First-principles data

Q: What does DFT-PBEsol give for NaPb in #221?
A: The volume per atom is 27.1 Å3/atom.
As measured, NaPb (I41/acd) has a volume of 31.04 Å³/atom (diffraction).

Task: estimate the DFT-PBEsol result for AlInN<sub>2</sub> in #156.
Answer: incompressibility 162 GPa

Task: estimate the DFT-PBEsol result for Sc<sub>4</sub>AlBN<sub>6</sub> in #156.
Answer: m<sub>e</sub>* 0.39 m_e

Task: estimate the DFT-PBE result for NaYF4 in R-3m (+1.5% uniaxial strain along [0001], other dimensions held).
Answer: calculated minimum vertical band gap 6.746 eV

Task: estimate the DFT-PBEsol result for Pb3S2Se in Immm (-0.75% uniaxial strain along [100]).
Answer: volume per atom 26.5 Å3/atom

Q: What does PBE+D3(BJ) give for ZrPtS<sub>4</sub> in #13?
A: The volume per atom is 20.1 Å3/atom.

Q: What does DFT-PBE give for LaY2LuO6 in Cm (+1.5% biaxial strain in the (100) plane)?
A: The volume per atom is 14.7 Å3/atom.

Task: estimate the EAM (force field) result for TiMo7 in Im-3m.
Answer: volume per atom 15.8 Å3/atom

Task: estimate the MACE-MPA-0 (machine-learned potential) result for TaNbCo<sub>4</sub> in #166.
Answer: incompressibility 239 GPa

Q: What does r²SCAN+rVV10 give for PbBr<sub>2</sub> in #64 (remark: doubtful: a label or description may not fit the structure that was computed)?
A: The calculated minimum vertical band gap is 2.935 eV.
When PbBr2 (Pnma) is measured, the band gap is 4.1 eV (8 K, two-photon excitation spectroscopy).

Task: estimate the DFT-PBE result for Hf<sub>2</sub>ZrTiO<sub>8</sub> in #115.
Answer: volume per atom 11.0 Å3/atom

Q: What does DFT-PBEsol give for CdAuAlO4 in R3m?
A: The near-Fermi-level density of states (DOS, window half-width ≈ 0.2 eV) is 0.274 states/eV per atom.